DFT results

## orthorhombic TiNbRu₃Ga in Amm2, #38, +3% uniaxial strain along [001]
HSE06 results
theoretical band gap: 0.0 eV

## InZnRhO4 in Imma
HSEsol results
hole mass (harmonic mean over directions): 1.953 m_e
shear modulus (Hill average): 65.44 GPa
Young's modulus (Hill average): 175.9 GPa
highest zone-centre vibration of the computed cell: 652.7 cm⁻¹
Poisson's ratio (Hill average): 0.344
longitudinal speed of sound in a polycrystal: 6.191 km/s

## rhombohedral ordered Al₀.₅Ga₀.₅N in R3m, #160, +0.8% biaxial strain in the (0001) plane
vdW-DF-C09 results
volume: 11 Å³ per atom

## pyrochlore Lu₂V₂O₇
LDA+U results
largest spin moment on one atom: 1.009 μB
expt.: ordered moment = 0.95 μB (powder, for V, 5 K, SQUID saturation moment per V)

## CuAl in P4/mmm
HSE06 results
remark: without LO-TO splitting
highest zone-center phonon frequency: 245 cm⁻¹

## monoclinic YVOSe₂ in C2/m, #12
AM05+U results
density of states within about 0.4 eV of the Fermi level: 0.099 states/eV per atom
spin polarisation near the Fermi level: 64.86 %
largest spin moment on one atom: 1.993 μB

## trigonal ordered PtS₁.₅Te₀.₅ in P3m1, #156
HSE06+D3(BJ) results
remark: doubtful: it relaxed to a cell whose proportions differ from the given one's by over 8%
theoretical band gap: 0.0 eV

## SrLiAs in P63/mmc
HSE06 results
formation energy: -1.2 eV per atom